DFT results

1. Al6WO12 (space group R-3, #148): GGA-PBEsol mean atomic volume 9 Å³ per atom
2. Hf4Ga3Al (space group Pmmm, #47): MACE-MPA-0 (machine-learned potential) mean atomic volume 18 Å³ per atom
3. SiGe7 (space group Cm, #8): GGA-PBE mean atomic volume 23 Å³ per atom
4. YLuAl2O6 (space group P-3m1, #164): GGA-PBE mean atomic volume 12 Å³ per atom
5. Cu4In3GaO8 (space group P-3m1): GGA-PBEsol mean atomic volume 13 Å³ per atom
6. Ti3NbCo12 (space group Cmmm, #65), 2.5 GPa: PET-OMAD-S (machine-learned potential) mean atomic volume 11 Å³ per atom
7. Hf2ZrS6 (space group C2/m, #12), biaxially strained by +3% in the (001) plane: PET-OMat-S+D3(BJ) (machine-learned potential) mean atomic volume 23 Å³ per atom
8. CuAu-I GaAlAs2, [100] axis strained uniaxially by -1.5%: r2SCAN+D4 mean atomic volume 22 Å³ per atom
9. Na2PbO2 (space group C2/c): vdW-DF2 mean atomic volume 22 Å³ per atom
10. caesium peroxide (CsO) (space group P-62m, #189): PBEsol+D3 mean atomic volume 24 Å³ per atom [measured: CsO (Immm): volume 26.11 Å³/atom (diffraction)]
11. SnSi4 (space group R3m), +1.2% biaxial strain in the (0001) plane: GGA-PBEsol mean atomic volume 23 Å³ per atom
12. Ru2CuAl6 (space group C2/m), at 10 GPa: PET-OMAD-S (machine-learned potential) mean atomic volume 13 Å³ per atom
13. CoAl2O4 (space group Fd-3m): LDA (remark: not the ground state) mean atomic volume 9 Å³ per atom
14. SnGe3S4 (space group C2/m, #12): GGA-PBEsol mean atomic volume 20 Å³ per atom
15. HgTe (space group P3221), at 0.5 GPa: r²SCAN mean atomic volume 32 Å³ per atom [measured: HgTe (F-43m) at ambient pressure: volume 33.50 Å³/atom (diffraction)]
16. ZnCdIn4Se8 (space group C2), -1% uniaxial strain along [001]: GGA-PBEsol mean atomic volume 27 Å³ per atom
17. Mg2SSe (space group P-4m2), -1% biaxial strain in the (001) plane: r2SCAN+rVV10 mean atomic volume 24 Å³ per atom
18. Fe2GaSi (space group P-6m2): MACE-MPA-0 (machine-learned potential) mean atomic volume 14 Å³ per atom
19. HfVSi2 (space group Pmmm, #47): optB88-vdW mean atomic volume 16 Å³ per atom
20. Pt4GeSi3 (space group Cm, #8): GGA-PBEsol mean atomic volume 15 Å³ per atom
21. CoAgNi (space group P3m1, #156), [0001] axis strained uniaxially by -1.5%: rev-vdW-DF2 (remark: doubtful) mean atomic volume 13 Å³ per atom
22. PbAl2ZrO6 (space group P4/mmm, #123): GGA-PBE mean atomic volume 10 Å³ per atom
23. Pb2SSe (space group P4/nmm, #129): GGA-PBEsol mean atomic volume 27 Å³ per atom
24. cassiterite (tin(IV) oxide): GGA-PBE mean atomic volume 12 Å³ per atom [measured: volume 11.91 Å³/atom (diffraction)]
25. Nd2HgGeO6 (space group P4/mmm, #123): GGA-PBEsol mean atomic volume 13 Å³ per atom
26. TiMo2Si6 (space group C222, #21): PW91 mean atomic volume 14 Å³ per atom
27. β′-AgZn: r²SCAN mean atomic volume 16 Å³ per atom [measured: volume 15.72 Å³/atom (diffraction)]
28. Zn2SSe (space group P6_3mc, #186): GGA-PBE mean atomic volume 22 Å³ per atom
29. ScCu2 (space group I4/mmm, #139): GGA-PBE mean atomic volume 15 Å³ per atom
30. In3As2Sb (space group P3m1, #156): GGA-PBE mean atomic volume 32 Å³ per atom
31. NaLiFe2F6 (space group Amm2), -1% uniaxial strain along [100]: SevenNet-l3i5 (machine-learned potential) (remark: doubtful: it relaxed to a cell whose proportions differ from the given one's by over 8%) mean atomic volume 12 Å³ per atom
32. Sb16Te3 (space group R-3m, #166), biaxially strained by +3% in the (0001) plane: PBE+D3(BJ) mean atomic volume 31 Å³ per atom